At the GLLB-SC level, a sheet of WMoS2Te2 (Cm) (3 layers) shows a calculated minimum direct band gap of 1.675 eV.
According to PBE0@PBE, lanthanum yttrium oxide (11-20) (No. 156) (film thickness 7.6 Å) has a calculated minimum direct band gap of 5.286 eV.
In experiments on AlGa2N3 (alloy, P63mc), the band gap is 4.09 eV (film, photoluminescence peak). According to DFT (PBE), AlGa2N3 (No. 44) has a calculated minimum direct band gap of 2.280 eV.
According to rev-vdW-DF2, the (100) surface of PbFBr (P4/nmm) (10.4 Å film) has a calculated minimum direct band gap of 2.854 eV.
In experiments on bulk GaAs (F-43m), the band gap is 1.43 eV (bulk). According to r2SCAN meta-GGA, the (001) surface of SC16 GaAs (Pa-3) (3.5 Å film) has a calculated minimum direct band gap of 2.169 eV.
In the lab, bulk CuInSSe (alloy, I-42d) shows a band gap of 1.2 eV. According to RPBE, the (11-20) surface of CuInSSe (R3m) (6.0 Å film) has a calculated minimum direct band gap of 0.430 eV.
According to HSE06@PBE, InNaSe2 (11-20) (No. 166) (film thickness 6.0 Å) has a calculated minimum direct band gap of 1.823 eV.
According to AM05, zinc silicon nitride (No. 160) has a calculated minimum direct band gap of 0.697 eV.
Experiment gives GeSe (Pnma) a smallest direct gap of 1.52 eV (nanostructure, 4 layers, diffuse reflectance). According to DFT-LDA, an ultrathin sheet of alpha-germanium selenide (1-layer) has a calculated minimum direct band gap of 1.167 eV.
According to HSE06@PBE, a sheet of CdBiO2Cl (P21/m) (2 layers) has a calculated minimum direct band gap of 4.102 eV.
At the DFT (PBE) level, the (010) surface of Ga2AlAsSb2 (Imm2) (4.3 Å film) shows a calculated minimum direct band gap of 1.080 eV.
At the DFT (PBEsol) level, InCuPI (No. 160) shows a calculated minimum direct band gap of 0.562 eV.
According to HSE06@PBE, SiGeN2O (100) (No. 4) (film thickness 19.1 Å) has a calculated minimum direct band gap of 4.875 eV.
According to WC, FeB-type lanthanum monosilicide (010) (film thickness 4.0 Å) has a calculated minimum direct band gap of 0.332 eV.
At the DFT (PBEsol) level, RbBSe3 (010) (No. 14) (film thickness 6.1 Å) shows a calculated minimum direct band gap of 1.940 eV.
In experiments on WMoS2Se2 (alloy, P63/mmc), the optical gap is 1.74 eV (nanostructure, UV-Vis absorbance). According to DFT (PBEsol), a sheet of WMoS2Se2 (Cm) (3 layers) has a calculated minimum direct band gap of 1.374 eV.
According to GLLB-SC, ZrHfS4 (No. 11) has a calculated minimum direct band gap of 1.917 eV.
At the DFT-LDA level, barium carbonate (11-20) (No. 160) (film thickness 5.4 Å) shows a calculated minimum direct band gap of 4.120 eV.
According to GLLB-SC, aluminum vanadate (No. 119) has a calculated minimum direct band gap of 1.684 eV.
According to r2SCAN+rVV10, Pb4SSe3 (110) (No. 123) (film thickness 12.1 Å) (remark: doubtful: the k-points may have missed a band edge, or a crossing of bands) has a calculated minimum direct band gap of 1.307 eV.
According to DFT (PBEsol), GaIn2N3 (100) (No. 36) (film thickness 10.4 Å) has a calculated minimum direct band gap of 0.509 eV.
When ZrO2 (tetragonal, P42/nmc) is measured, the smallest direct gap is 5.87 eV (film, nanostructure, 5 nm layers in Al2O3 nanolaminate, Al2O3 absorption subtracted, optical transmission and reflection). At the HSE06 hybrid DFT level, t-zirconia (101) (film thickness 8.8 Å) shows a calculated minimum direct band gap of 5.439 eV.
According to HSE06@PBE, a (110)-cut slab of aluminum phosphide (thickness ~10 Å, As replacing the outermost P atoms) has a calculated minimum direct band gap of 1.997 eV.
According to HSE06@PBE, Pb3SeTe2 (10-10) (No. 164) (film thickness 7.9 Å) has a calculated minimum direct band gap of 1.142 eV.